First-principles data

The (170) surface of NaPtPb2 (Cmcm) was studied in r²SCAN, where its work function equals 3.4 eV.
Within HSE, Al5C3N (P63/mmc, no. 194) is found to have a theoretical least direct gap of 3.07 eV.
Within r²SCAN, FeCo3Ge (R3m, no. 160) (remark: the crystal is unstable) is found to have an energy given off on taking up solid S of 1.42 eV per S atom.
Zn3MnS4 (I-42m) was studied in HSE, where its theoretical least direct gap equals 3.32 eV.
KSbTeO6 (Imma) was studied in r²SCAN, where its shear modulus equals 87 GPa and its Young's modulus equals 212 GPa.
Within diffusion Monte Carlo on cohesion (with LDA's fixed nodes, against r²SCAN), NaSrAsO4 (P61) is found to have a correction by diffusion Monte Carlo to the cohesive energy of -0.02 eV per atom.
Nd2Al3Si (Pmm2, no. 25) was studied in r²SCAN, where its volume equals 23 Å³/atom.
spinel CdCr2S4 (Fd-3m, no. 227) was studied in PBEsol+DMFT at 600 K with a fixed double counting, paramagnetic, where its paramagnet's gap by DMFT equals 1.4 eV, its largest instantaneous local moment along one axis by DMFT equals 3.36 μB and its lasting local moment by DMFT equals 3.15 μB. As measured, it has an optical gap of 1.57 eV (optical absorption edge at room temperature).
Tb2Cr2C3 (C2/m, no. 12) was studied in r²SCAN, where its shear modulus equals 75 GPa and its Young's modulus equals 193 GPa.
PaV3O6 (R3, no. 146) (transition: Curie) was studied in r²SCAN fit to orders, where its mean-field Curie temperature by the fit to orders equals 507 K, its Curie-Weiss temperature by the fit to orders equals -203 K, its magnon bandwidth by the fit to orders equals 151 meV and its spin-wave stiffness by the fit to orders equals 611 meV Å².
Within the RPA on formation and cohesion (on r²SCAN's orbitals), MoP4 (C2/c, no. 15) is found to have a cohesive energy by the RPA of 4.31 eV per atom and a formation energy by the RPA of -0.37 eV per atom.
CaAs3 (P-1) was studied in r²SCAN+rVV10, where its volume equals 23 Å³/atom. In the lab, it shows a volume of 22.86 Å³/atom (diffraction).
Within r²SCAN+U, MgMnTi2O6 (R-3, no. 148) is found to have a net moment of 0.0 μB/atom.
Within the RPA on a reaction (on r²SCAN's orbitals, with some energies from r²SCAN), YZnSn2 (P4/nmm) (remark: from its rivals) is found to have an energy given off on taking up N2 by the RPA of 2.99 eV per molecule.
Within HSE, Cu3AsO4 (P-3m1) is found to have a theoretical least direct gap of 1.86 eV and a theoretical band gap with spin-orbit coupling of 1.51 eV.
Within r²SCAN, Mo6Fe7 (R-3m, no. 166) is found to have a largest atomic moment of 2.71 μB, a magnetisation of 0.00 T, a size of the spin polarisation at Fermi level of 0.00 % and a lead of parallel spins over the best other order of -24.6 meV per magnetic atom.
Within AFQMC on cohesion (with the RPA's size correction), Li2SnGeS4 (I-42m, no. 121) is found to have a cohesive energy by AFQMC of 3.759 eV per atom and a share of the cohesive energy that comes from correlation of 43 %.
Within GGA-PBEsol, Heusler Co2FeGe is found to have an energy of formation of -0.2 eV/atom. Experimentally, it has a formation enthalpy of -46.39 kJ/mol (powder, 298 K, high-temperature direct synthesis calorimetry).
Within r²SCAN, Mg2Cd3TeS4 (Cm, no. 8) is found to have a theoretical band gap of 1.4 eV.
Within r²SCAN, the (211) surface plane of Nb2C (Pnma, no. 62) is found to have a surface energy of 2.9 J/m2.
Within an optimally tuned hybrid (PBE-based), sulvanite-type Cu3TaTe4 is found to have a tuned share of exact exchange at short range of 24.4 % and a spread of the Wannier function that it's tuned on of 3.48 Å².
CuAu-type CuInS2 was studied in r²SCAN, where its net moment equals 0.0 μB/atom.
Cu2HgBr4 (I-42m) was studied in r²SCAN+rVV10, where its net moment equals 0.0 μB/atom.
Within HSE, ZnSO4 (F-43m, no. 216) is found to have a theoretical band gap of 6.5 eV.